DFT results

r²SCAN run on Li4Tb3Sn4 (Immm) finished: bulk modulus = 55 GPa
r²SCAN run on MnGeN₂ (Pna2₁, No. 33), point defect Siᵢ finished: volume that one added Si atom takes up = 19.6 Å³, change of the cell's net moment with one Si atom added = 0.00 μB
r²SCAN+D4 run on 1T-TaTe2 (P-3m1) finished: exfoliation energy = 18.9 meV/Å²
r²SCAN run on walstromite (BaCa₂Si₃O₉) finished: energy of formation = -3.27 eV/atom
a hydrogen-like model (on r²SCAN+rVV10's band mass) run on InAsSe (Pnma, No. 62), point defect Naᵢ (remark: a hydrogen-like estimate) finished: defect's donor level by DD-RSH-CAM, below the conduction-band bottom = 0.02 eV, defect's deepest level by DD-RSH-CAM, from the nearer band edge = 0.02 eV
r²SCAN run on CeRhSi₃ (I4mm, No. 107) finished: largest atomic moment = 0.82 μB, magnetisation = 0.00 T, size of the spin polarisation at Fermi level = 0.00 %, lead of parallel spins over the best other order = -7 meV per magnetic atom; vs observed: ordered moment 0.12 μB (for Ce, in a spin-density wave, by neutron diffraction)
r²SCAN run on RbTaO₃ (Pm3̄m, No. 221) finished: density = 7.96 g/cm³, energy above competing phases = 24 meV/atom, cohesive energy = 6.25 eV/atom
r²SCAN run on Pt4Zn3Al (I4/mmm) finished: volume = 14.2 Å³/atom
r²SCAN run on perovskite CaZrS₃ (Pnma, No. 62) finished: volume = 22.2 Å³/atom
r²SCAN run on CuAlSeS (I2₁2₁2₁, No. 24) finished: volume = 19.9 Å³/atom
r²SCAN run on In₅Pb (010) surface (Cmmm, No. 65) finished: work function = 4.09 eV
r²SCAN+U run on Y₃MoO₆ (R3̄, No. 148) finished: shear modulus = 61 GPa, Young's modulus = 162 GPa
r²SCAN run on CuSnPTe (0001) surface (R3m, No. 160), slab: large finished: adsorption energy of H by r2SCAN = 0.13 eV
r²SCAN run on CaNi₂Sn (P6₃/mmc, No. 194) finished: net moment = 0.00 μB/atom
r²SCAN+rVV10 run on BiSc6Se4 (Cmcm) finished: density = 5.59 g/cm³, energy above competing phases = 45 meV/atom, cohesive energy = 5.01 eV/atom, states at Fermi level = 0.69 per eV per atom
r²SCAN run on PrCoGe (P4/nmm) finished: mean energy of a set of vacancies = 1.59 eV